First-principles data

CsIr3Te8 (cesium iridium telluride) (space group C2/m, no. 12) | r2SCAN | G: 13 GPa | Young's modulus: 32 GPa
Na3WSb3Te2O18 (space group P3, no. 143) | r2SCAN+rVV10 | G: 59 GPa | Young's modulus: 151 GPa
NaCaGa3P4 (sodium calcium gallium phosphide) (space group Pmm2, no. 25) | r2SCAN | G: 47 GPa | Young's modulus: 115 GPa
Cu3Al4Si4 (space group Ibam) | PBEsol | G: 45 GPa | Young's modulus: 118 GPa
MgNi3O7 (magnesium nickel oxide) (space group P-1, no. 2) | r2SCAN | G: 96 GPa | Young's modulus: 247 GPa
Sc3Al5O12 (scandium aluminum oxide) (space group Ia-3d, no. 230) | r2SCAN | G: 112 GPa | Young's modulus: 282 GPa
HfSiO4 (space group I41/amd) | r2SCAN | G: 114 GPa | Young's modulus: 296 GPa; vs measured: Young's modulus = 297 GPa (powder, nanoindentation)
NaCl-type scandium antimonide | r2SCAN+rVV10 | G: 42 GPa | Young's modulus: 106 GPa
Ba5Pd4S (barium palladium sulfide) (space group Immm, no. 71) | r2SCAN | G: 17 GPa | Young's modulus: 43 GPa
intermetallic BaCuZn12 (space group Fm-3c, no. 226) | r2SCAN | G: 63 GPa | Young's modulus: 152 GPa
NdIrTe (neodymium iridium telluride) (space group F-43m, no. 216) | r2SCAN+rVV10 | G: 39 GPa | Young's modulus: 105 GPa
Heusler Rh2MnAl | r2SCAN | G: 94 GPa | Young's modulus: 243 GPa
cesium auride (CsAu) (space group P63/mmc, no. 194) | r2SCAN+rVV10 | G: 9 GPa | Young's modulus: 23 GPa
Ni12B3P (space group Pm) | PBEsol | G: 78 GPa | Young's modulus: 212 GPa
bismuth diselenide (BiSe2) (space group C2/m, no. 12) | r2SCAN+rVV10 | G: 16 GPa | Young's modulus: 40 GPa
HfTi3Ir4GeSb3 (space group P-43m) | r2SCAN | G: 56 GPa | Young's modulus: 151 GPa
ordered Mg0.8Hg0.2S (space group I4/m, no. 87) | r2SCAN | G: 46 GPa | Young's modulus: 115 GPa
Li4TeO5 (space group I4/m, no. 87) | r2SCAN | G: 57 GPa | Young's modulus: 134 GPa
SrCa3Al2Ge2O12 (space group P-4m2, no. 115) | r2SCAN+rVV10 | G: 113 GPa | Young's modulus: 284 GPa
HfNbN2 (hafnium niobium nitride) (space group R-3m, no. 166) | r2SCAN | G: 164 GPa | Young's modulus: 415 GPa
AgAuInSb (silver gold indium antimonide) (space group P3m1, no. 156) | r2SCAN | G: 21 GPa | Young's modulus: 58 GPa
LaPtGe2 (lanthanum platinum germanide) (space group Immm, no. 71) | r2SCAN | G: 61 GPa | Young's modulus: 155 GPa
Ge4S5 (space group C2/m, no. 12) | r2SCAN+rVV10 | G: 24 GPa | Young's modulus: 63 GPa
Sn6SiO8 (space group F-43m, no. 216) | r2SCAN | G: 22 GPa | Young's modulus: 56 GPa
ordered Ta0.5Nb0.5C (space group P63/mmc, no. 194) | r2SCAN | G: 221 GPa | Young's modulus: 541 GPa
W6B2Se6S9 (space group P31m, no. 157) | r2SCAN+rVV10 | G: 31 GPa | Young's modulus: 78 GPa
ScZr3N4 (scandium zirconium nitride) (space group Pm-3m, no. 221) | r2SCAN | G: 172 GPa | Young's modulus: 420 GPa
Zr2TiS3Cl3 (space group P-1) | r2SCAN+rVV10 | G: 26 GPa | Young's modulus: 63 GPa
Tc2Ru3C (technetium ruthenium carbide) (space group P-6m2, no. 187) | r2SCAN | G: 199 GPa | Young's modulus: 501 GPa
intermetallic YZr3MoTc7 (space group P3m1, no. 156) | r2SCAN | G: 25 GPa | Young's modulus: 73 GPa
NaB5C10N5 (space group Cm, no. 8) | r2SCAN | G: 96 GPa | Young's modulus: 231 GPa
ordered Na0.25Li2.75P (space group P3m1, no. 156) | r2SCAN+rVV10 | G: 33 GPa | Young's modulus: 77 GPa